Mo3Ti (space group Fm-3m) / LDA / density of states within about 0.4 eV of the Fermi level: 0.802 states/eV per atom
GeSSe (space group Pmm2), isolated sheet, 2 layers thick / HSE06+D3 / computed smallest direct gap: 1.184 eV
NbCoB2 (space group Pnma) / PET-OMAD-S (machine-learned potential) / volume: 9.4 Å³/atom; vs experimental value: volume = 9.72 Å³/atom (diffraction)
Nb3S8W (space group Cm), neutral boron at an interstitial site, simulation box of 36 atoms / HSE06 / density of states within about 0.4 eV of the Fermi level: 0.325 states/eV per atom
chalcopyrite copper gallium diselenide (space group I-42d), substitutional zirconium impurity at the copper site, sublattice concentration 1/8 / r2SCAN (remark: doubtful: the moment doesn't fit the electron count, so bands are partly filled on this k-mesh) / net spin moment of the cell: 2.259 μB / largest spin moment on one atom: 0.961 μB
AcTlSe2 (space group R-3m), (11-20) surface, 13.5 Å film / HSE06 / mean distance to the nearest neighbour: 3.064 Å / distance between the film's outermost nuclei: 11.21 Å / shortest distance between two atoms: 2.970 Å
CaO4Ti2 (space group Cmcm), substitutional selenium impurity at the oxygen site (next to 2 Ca and 3 Ti), sublattice concentration 1/24 / LDA (remark: doubtful: it includes the strain energy of another functional's geometry) / substitution energy: 6.65 eV
Co2InNb2 (space group P4/mbm), (1 0 0) surface plane, film 7.0 angstroms in thickness / r²SCAN+rVV10 / work function: 4.14 eV
Co2Fe2GeSi (space group Pmn21) / optB86b-vdW / density of states within about 0.4 eV of the Fermi level: 1.029 states/eV per atom / spin polarisation near the Fermi level: -45.95 % / largest spin moment on one atom: 2.194 μB
AuIn2SnBi (space group P3m1), (11-20) surface, 6.8 Å film / LDA / density of states within about 0.2 eV of the Fermi level: 0.402 states/eV per atom
gadolinium manganite (space group Pnma) / PBEsol (remark: not the ground state) / net magnetic moment: 2.15 μB/atom
GaIn2P2Sb (space group I-4m2), (1 0 0) surface plane, film 4.2 angstroms in thickness / HSE06 / electron affinity: 3.66 eV